Simulation summary

According to HSE06, BaZrS3 [R-3c] has a volume of 25.0 Å³/atom.
According to r2SCAN, TlBiF6 [R-3, rhombohedral] (remark: doubtful: it relaxed to a cell whose proportions differ from the given one's by over 8%) has a volume of 17.4 Å³/atom.
According to r2SCAN, Ag2KPSe4 [I-42m, tetragonal] has a volume of 26.1 Å³/atom.
According to PET-OMAD-S (machine-learned potential), CuAu-ordered CuInTe2 [P-4m2] has a volume of 29.8 Å³/atom. Experimentally, CuInTe2 (I-42d) has a volume of 29.33 Å³/atom (diffraction).
At the LDA level, Al3InN4 [Pm, monoclinic] shows a volume of 11.3 Å³/atom.
According to HSE06, Cu2IrMn [I4/mmm, tetragonal] has a volume of 13.4 Å³/atom.
At the HSE06 level, Fe7Co2 [P-31m, trigonal] (remark: doubtful: the cells may be in different spin or electronic states, so their differences needn't come from the stated change) shows a volume of 10.1 Å³/atom.
At the HSE06 level, ZnMg5Te6 [P-31m, trigonal] (+1% uniaxial strain parallel to [0001]) shows a volume of 25.9 Å³/atom.
According to r2SCAN+D3(BJ), GaIn2AlTe2SeS [Cm, monoclinic] has a volume of 30.4 Å³/atom.
According to PET-OMAD-S (machine-learned potential), NiCaBN [P4/nmm, tetragonal] has a volume of 11.4 Å³/atom.
At the HSE06 level, Ga2STe2 [Imm2, orthorhombic] shows a volume of 29.4 Å³/atom.
According to r2SCAN, CO2 [Ibam, orthorhombic] has a volume of 7.8 Å³/atom. In the lab, CO2 (Pa-3) shows a volume of 14.82 Å³/atom (150 K, diffraction).
At the r2SCAN+rVV10 level, OsPd5 [Cmmm] shows a volume of 14.5 Å³/atom.
At the MACE-MPA-0 (machine-learned potential) level, TaNi4Cu [F-43m] shows a volume of 12.2 Å³/atom.
According to HSE06, Ca6S5 [C2/m, monoclinic] has a volume of 25.0 Å³/atom.
According to rVV10, ZrTi2S2Se4 [C2/m] has a volume of 22.8 Å³/atom.
According to r2SCAN, scheelite-type WSrO4 (+1.6% uniaxial strain parallel to [110]) has a volume of 14.8 Å³/atom.
According to r2SCAN, CuKSe [Cmcm, orthorhombic] has a volume of 27.7 Å³/atom. In experiments on CuKSe (P63/mmc), the volume is 24.06 Å³/atom (diffraction).
According to SevenNet-0 (machine-learned potential), Bi2CaS2O2 [Cm, monoclinic] has a volume of 25.4 Å³/atom.
At the PBEsol level, K3H2F [P-3m1, trigonal] shows a volume of 20.6 Å³/atom.
According to BEEF-vdW, Ti6O [P-31m] has a volume of 15.4 Å³/atom. In experiments on it, the volume is 15.43 Å³/atom (diffraction).
At the N12 level, Ga4NP2Bi [Pmm2, orthorhombic] shows a volume of 20.0 Å³/atom.
At the r2SCAN level, Ga2InP3 [Cmc21, orthorhombic] (+2.4% (100) biaxial strain) shows a volume of 22.7 Å³/atom.
At the LDA level, Hg3SSe2 [P3m1] shows a volume of 26.9 Å³/atom.